DFT results

When orthorhombic Ga<sub>4</sub>InP<sub>4</sub>Sb [#44] (biaxial ε<sub>∥</sub> = +1%, (001) plane) is calculated with GFN1-xTB (tight binding), the volume is 24.2 Å^3/atom. When Ge5Se7 [C2/m] (+3% uniaxial strain along [100]) is calculated with r2SCAN, the volume is 24.7 Å^3/atom. We ran PBEsol on orthorhombic InCo<sub>2</sub>Sr<sub>2</sub> [#71] (ferromagnetic configuration) and found that its volume is 22.6 Å^3/atom. We ran MACE-MPA-0 (machine-learned potential) on cubic ZrPt<sub>3</sub>O [#221] and found that its volume is 16.0 Å^3/atom. We ran r2SCAN on monoclinic Sn<sub>3</sub>Si<sub>7</sub> [#8] and found that its volume is 24.1 Å^3/atom. When monoclinic Al<sub>2</sub>GaInP<sub>2</sub>SbAs [#8] is calculated with GFN1-xTB (tight binding), the volume is 23.0 Å^3/atom. When trigonal Ag<sub>2</sub>SrTe<sub>2</sub> [#164] is calculated with PBEsol, the volume is 28.0 Å^3/atom. We ran PBEsol on tetragonal Mn<sub>2</sub>WGe [#123] and found that its volume is 12.4 Å^3/atom. We ran PET-OMat-S (machine-learned potential) on AgZn5 [Cmmm] (-1.2% biaxial strain in the (001) plane) and found that its volume is 15.3 Å^3/atom. When wurtzite CdO (initial space group Cmc21) is calculated with PBEsol, the volume is 16.3 Å^3/atom. In the lab, CdO (Fm-3m) shows a volume of 12.94 Å³/atom (diffraction). When trigonal TiTa<sub>2</sub>Ge<sub>3</sub>C<sub>6</sub> [#156] is calculated with PBEsol, the volume is 12.8 Å^3/atom. When monoclinic Ti<sub>4</sub>HfN [#15] is calculated with r2SCAN, the volume is 15.8 Å^3/atom. When monoclinic Ni<sub>7</sub>Pt<sub>3</sub>Fe<sub>2</sub> [#12] is calculated with r²SCAN+rVV10, the volume is 12.0 Å^3/atom. We ran r2SCAN on orthorhombic Ga<sub>3</sub>In<sub>2</sub>As<sub>5</sub> [#44] (biaxial ε<sub>∥</sub> = +2%, (001) plane) and found that its volume is 25.4 Å^3/atom. When tetragonal Pt<sub>2</sub>MnZr [#119] (parallel spin alignment) is calculated with AM05, the volume is 15.7 Å^3/atom. When CaSF [C2/m] is calculated with HSEsol+SOC, the volume is 18.2 Å^3/atom. We ran MACE-MPA-0+D3(BJ) (machine-learned potential) on monoclinic Sb<sub>2</sub>S<sub>3</sub> [#11] and found that its volume is 24.3 Å^3/atom. Experimentally, Sb2S3 (Pnma) has a volume of 24.37 Å³/atom (diffraction). We ran rigid-ion Morse (force field) on orthorhombic FeMgLiO<sub>3</sub> [#44] and found that its volume is 8.8 Å^3/atom. We ran r2SCAN on rhombohedral LiBrF<sub>6</sub> [#166] and found that its volume is 14.9 Å^3/atom. We ran r2SCAN on Li4Co3IrTe8 [R-3m] and found that its volume is 26.2 Å^3/atom. When cubic TiNaCs<sub>2</sub>Cl<sub>6</sub> [#225] (pressurized to 1.5 GPa) is calculated with PBEsol, the volume is 25.8 Å^3/atom. We ran PBEsol on monoclinic Ag<sub>6</sub>RbCsTe<sub>4</sub> [#12] (-0.8% uniaxial strain parallel to [001]) and found that its volume is 35.6 Å^3/atom. When trigonal Sn<sub>2</sub>AuNi<sub>9</sub> [#164] is calculated with MACE-MPA-0 (machine-learned potential), the volume is 12.9 Å^3/atom. We ran PET-MAD-S 1.6 (machine-learned potential) on LaLiF4 [P4/mmm] and found that its volume is 14.0 Å^3/atom. When cubic Ti<sub>7</sub>Rh [#225] is calculated with PBEsol, the volume is 16.0 Å^3/atom. When monoclinic In<sub>2</sub>CuAgSe<sub>2</sub>Te<sub>2</sub> [#5] is calculated with PET-OMAD-S+D3(BJ) (machine-learned potential), the volume is 27.4 Å^3/atom. We ran PBEsol on monoclinic Bi<sub>2</sub>AuS<sub>3</sub>F [#11] and found that its volume is 21.8 Å^3/atom. We ran MACE-MPA-0 (machine-learned potential) on chalcopyrite ZnGeAs2 [I-42d] (+0.8% uniaxial strain along [100]) and found that its volume is 23.5 Å^3/atom. In experiments on unstrained ZnGeAs2 (I-42d), the volume is 22.40 Å³/atom (diffraction). When BaBi2O6 [P-31m] is calculated with PBEsol, the volume is 17.3 Å^3/atom. We ran PBEsol on orthorhombic PtCo<sub>2</sub> [#63] (-2.4% uniaxial strain parallel to [100]) and found that its volume is 12.0 Å^3/atom. We ran PET-OMat-S (machine-learned potential) on tetragonal CuIr<sub>6</sub>Fe [#123] (-2.4% uniaxial strain parallel to [110]) and found that its volume is 13.7 Å^3/atom. When InCrGaF6 [C2] is calculated with PBEsol, the volume is 16.5 Å^3/atom.